Simulation summary

We ran HSE06 on the ordered Mg0.4Cd0.6Te(11-20) surface [R3m] (film thickness 9.2 Å) and found that its calculated smallest direct gap is 2.561 eV. In experiments on Mg0.4Cd0.6Te (alloy, F-43m), the band gap is 2.35 eV (film, 5 K).